{"compound": "ordered Cs2Te0.5S2.5", "space_group": "P1", "method": "r2SCAN", "volume [Å³ per atom]": 36.3}
{"compound": "AuCl", "space_group": "Cmme", "method": "vdW-DF-cx", "volume [Å³ per atom]": 25.0}
{"compound": "BaTiSe3", "space_group": "Cmc21", "method": "r2SCAN+rVV10", "volume [Å³ per atom]": 25.8}
{"compound": "NbWO2F6", "space_group": "Cm", "method": "r2SCAN+rVV10", "volume [Å³ per atom]": 14.7}
{"compound": "Ca2GeAsCl5", "space_group": "P3m1", "method": "r2SCAN+rVV10", "volume [Å³ per atom]": 27.1}
{"compound": "NaBiW2O8", "space_group": "I-4", "method": "r2SCAN+rVV10", "volume [Å³ per atom]": 13.0}
{"compound": "Na2Ba3Po2F4", "space_group": "I4/mmm", "method": "r2SCAN+rVV10", "volume [Å³ per atom]": 25.8}
{"compound": "YCo2B2", "space_group": "I4/mmm", "method": "r2SCAN", "volume [Å³ per atom]": 11.8, "expt.": "volume 11.84 Å³/atom (diffraction)"}
{"compound": "Ca3Ru(CN)4", "space_group": "P1", "method": "r2SCAN+rVV10", "volume [Å³ per atom]": 15.3}
{"compound": "Rb2RhInH6", "space_group": "Fm-3m", "method": "HSE06", "volume [Å³ per atom]": 15.1}
{"compound": "Li2CuBr2Cl", "space_group": "P-3m1", "method": "r2SCAN+rVV10", "volume [Å³ per atom]": 21.8}
{"compound": "Na3Li4Be3Cl13", "space_group": "P63", "method": "PBEsol", "volume [Å³ per atom]": 21.6}
{"compound": "LiSr2PdH5", "space_group": "Pmmm", "method": "r2SCAN+rVV10", "volume [Å³ per atom]": 12.3}
{"compound": "Cs2Te", "space_group": "Pnma", "method": "r2SCAN", "volume [Å³ per atom]": 53.2}
{"compound": "Sr2ZnP2", "space_group": "Ibam", "method": "r2SCAN", "volume [Å³ per atom]": 25.1}
{"compound": "Li2BaAgCuSe3", "space_group": "Cmcm", "method": "r2SCAN", "volume [Å³ per atom]": 22.8}